DFT results

MnNi<sub>6</sub>Al (P4/mmm) | DFT (r2SCAN) | μ<sub>0M</sub> 0.85 T | P(E<sub>F</sub>) -22 %; vs expt.: MnNi6Al (alloy, Pm-3m): saturation moment per atom = 0.4662 μB (vibrating sample magnetometer down to 4.2 K)
ZrTaS<sub>4</sub> (C2/m) | r2SCAN+rVV10 | reflectivity at 450 nm 34 % | reflectivity at 550 nm 37 % | reflectivity at 633 nm 33 % | reflectivity at 650 nm 33 %
ordered V<sub>2</sub>W<sub>0.5</sub>Mo<sub>2.5</sub> (P4/mmm) | DFT (r2SCAN) | volume-normalized absorption cross section of a small nanosphere in water (400–700 nm) 10 μm²/μm³ | volume-normalized absorption cross section of a small nanosphere in water (700–1350 nm) 3.9 μm²/μm³
Zr<sub>4</sub>FeRh (P4/mcc) | DFT (r2SCAN) | 4d orbital population per Zr atom (occupied states) 3.0 | centre of gravity of the occupied Zr 4d states with respect to the Fermi energy -1.68 eV | 3d orbital population per Fe atom (occupied states) 6.9 | centre of gravity of the occupied Fe 3d states with respect to the Fermi energy -1.85 eV | 4d orbital population per Rh atom (occupied states) 8.3 | centre of gravity of the occupied Rh 4d states with respect to the Fermi energy -3.13 eV
SrAg<sub>2</sub>GeSe<sub>4</sub> (Pmn2<sub>1</sub>) | r2SCAN+rVV10 | d<sub>NN</sub>(Ge–Se) 2.34 Å | d<sub>NN</sub>(Ag–Se) 2.62 Å | d<sub>NN</sub>(Sr–Se) 3.04 Å
Nb<sub>2</sub>MoRh<sub>9</sub> (P4/mmm) | DFT (r2SCAN) | interband ε<sub>2</sub> at 3 eV 32 | interband ε<sub>2</sub> at 5 eV 7.5
Rb3BiSe3 (P213) | r2SCAN+rVV10 | Pugh's ratio B/G 1.83 | speed of longitudinal sound waves 2.34 km/s | shear sound velocity 1.31 km/s | v<sub>m</sub> 1.46 km/s | Θ<sub>D</sub> 131 K | amorphous limit of the lattice thermal conductivity 0.25 W/mK
LaSi<sub>2</sub> (C2/m) | DFT (r2SCAN) | bulk resistivity times mean free path along the axis where the product is largest 55.8 ×10⁻¹⁶ Ω m²
BaCa<sub>2</sub>Au<sub>6</sub> (Immm) | hybrid DFT (HSE06) | calculated energy gap 0.00 eV
Sc<sub>4</sub>ZnGa (C2/m) | DFT (r2SCAN) | magnitude of the Ga quadrupole coupling constant 11.2 MHz | maximum gallium nuclear quadrupole resonance (NQR) frequency 5.68 MHz
Ba<sub>3</sub>Au<sub>2</sub>Ge<sub>4</sub> (C2/m) | DFT (r2SCAN) | Ge–Ge nearest-neighbor distance 2.50 Å | d<sub>NN</sub>(Au–Ge) 2.56 Å | d<sub>NN</sub>(Ba–Ge) 3.51 Å | d<sub>NN</sub>(Ba–Au) 3.54 Å
TlNBr (P2<sub>1</sub>/c) | DFT (r2SCAN) | bandgap (r2SCAN, SOC not included) 3.22 eV
C₆H₁₀BaNiO₁₁ (#9) | r2SCAN+U+rVV10 | magnitude of the Ni quadrupole coupling constant 5.62 MHz | maximum nickel nuclear quadrupole resonance (NQR) frequency 3.07 MHz
LaPdGaGe₂ (I-4m2) | DFT (r2SCAN) | zz component of the La electric-field-gradient tensor in its principal axis system 0.72 ×10²¹ V/m² | asymmetry parameter of the electric field gradient at La 0.00 | magnitude of the La quadrupole coupling constant 3.58 MHz | maximum lanthanum nuclear quadrupole resonance (NQR) frequency 0.766 MHz | zz component of the Pd electric-field-gradient tensor in its principal axis system -3.34 ×10²¹ V/m² | asymmetry parameter of the electric field gradient at Pd 0.00
alpha-Y<sub>2</sub>Si<sub>2</sub>O<sub>7</sub> | DFT (r2SCAN) | conduction-band effective mass at 8° from the c axis 0.65 m_0 | effective mass of electrons at an angle of 31° to the crystallographic a axis 0.73 m_0 | electron effective mass at 29° from the normal to the ac plane 0.78 m_0
Sc<sub>3</sub>Pd<sub>2</sub>PtGa<sub>3</sub> (P-62m) | DFT (r2SCAN) | interband ε<sub>2</sub> at 3 eV 13 | interband ε<sub>2</sub> at 5 eV 8.1
BaMg<sub>2</sub>NiGa (P4/mmm) | DFT (r2SCAN) | net spin moment 0.18 μB per atom
InTaF<sub>6</sub> (R-3m) | hybrid DFT (HSE06) | calculated energy gap 4.82 eV
BaPdSb (P63/mmc) | r2SCAN+rVV10 | volume-normalized absorption cross section of a small nanosphere in water (400–700 nm) 31 μm²/μm³ | volume-normalized absorption cross section of a small nanosphere in water (700–1350 nm) 7.3 μm²/μm³
Bi<sub>2</sub>S<sub>3</sub> (C2/m) | r2SCAN shifted to the HSE06 gap with spin–orbit coupling | calculated onset energy in excess of the band gap E<sub>g</sub> 0.11 eV | threshold energy for direct absorption of 10 per micrometer 1.79 eV | direct absorption coefficient at 589 nm 20 per μm | ideal solar cell efficiency for a 0.5 μm thick absorber with direct absorption only 29.8 %
AlGeSe (R-3m) | r2SCAN+rVV10 | m<sub>e</sub>* in the ab plane 0.49 m_0 | c-axis electron effective mass 0.77 m_0
Ti<sub>5</sub>AuAl<sub>2</sub> (I4/mmm) | DFT (r2SCAN) | volume per atom 16.6 Å³/atom
CrSbO<sub>2</sub>F<sub>6</sub> (P-1) | hybrid DFT (HSE06) | calculated energy gap 2.81 eV
Pb<sub>2</sub>O(OH)I (C2/m) | r2SCAN+rVV10 shifted to the HSE06 gap | refractive index along the b axis at 589 nm 2.07 | refractive index along c* at a wavelength of 589 nm 2.30 | real part of the refractive index for E ∥ a at 589 nm 2.39